Within mBEEF, AgTi in Cmme (on the lattice of MgTi) is found to have a calculated E_gap of 0.00 eV.
Ga4Te5Se in P1 was studied in HSE06, where its calculated E_gap equals 1.56 eV.
ZrPt2Zn in P4/mmm was studied in HSE06, where its calculated E_gap equals 0.00 eV.
Within HSE06, AlGa5N6 in R3 is found to have a calculated E_gap of 3.59 eV.
Hg2CdSeTe2 in Cm was studied in r²SCAN+rVV10, where its calculated E_gap equals 0.00 eV.
BaSb2Al2O7 in R32 (+1.2% uniaxial strain along [11-20]) was studied in TPSSh, where its calculated E_gap equals 4.17 eV.
Within DD-RSH-CAM, C2F6O3 in P-1 (at 6 GPa) is found to have a calculated E_gap of 12.50 eV.
VAu in P4/nmm (at a pressure of 16 GPa) was studied in HSE12s, where its calculated E_gap equals 0.00 eV.
Zr2Co in I4/mmm (on the lattice of Ti2Co) was studied in PBEsol+DMFT, where its calculated E_gap equals 0.00 eV. In the lab, unstrained Zr2Co (I4/mcm) shows a band gap of 0 eV (a metal, no gap).
Within MS-PBEl, Ta2Rh in I4/mcm is found to have a calculated E_gap of 0.00 eV.
TiNiAl2 in Cmcm was studied in LDA, where its calculated E_gap equals 0.00 eV.
Within TPSSh, Ba2AuN in R3m is found to have a calculated E_gap of 1.29 eV.
Within RS-DDH, alpha-Bi2SeO5 (-1.6% equibiaxial strain in (100)) is found to have a calculated E_gap of 4.49 eV.
Within vdW-DF, LiYAuTl in F-43m is found to have a calculated E_gap of 0.00 eV.
YSc2InN4 in P4mm (+2.25% (001) biaxial strain, out-of-plane dimension fixed) was studied in PBEsol, where its calculated E_gap equals 0.39 eV.
BiSbOS2 in Ima2 was studied in rev-vdW-DF2, where its calculated E_gap equals 0.99 eV.